DFT results

Compound & Symmetry & Case & Functional & Calculated min. direct gap [eV] & lab value \\
\hline
rocksalt ZnO & - & +1.5% [110]/[001] shear strain & PBEsol & 1.825 & unstrained ZnO (P63mc): band gap 3.4 eV (0 K) \\
K$_2$SbNbO$_6$ & P4/mmm & external pressure of 20 GPa & HSE06@PBE & 4.219 & - \\
ordered ZnSe$_{0.5}$S$_{0.5}$ & P6$_3$mc & - & HSE06@PBE & 2.630 & - \\
KF & Fm$\bar{3}$m & - & PBE+D3(BJ) & 6.172 & optical gap 9.8 eV (lowest absorption peak) \\